1. trigonal copper gallium oxide (CuGaO₂) in P3m1: MACE-MPA-0 (machine-learned potential) mean atomic volume 12.7 Å3/atom; vs experiment: CuGaO2 (R-3m): volume 11.32 Å³/atom (diffraction)
2. monoclinic titanium tetrachloride (TiCl₄) in P2/c: SevenNet-0+D3(BJ) (machine-learned potential) mean atomic volume 24.3 Å3/atom; vs experiment: TiCl4 (P21/c): volume 29.62 Å³/atom (150 K, diffraction)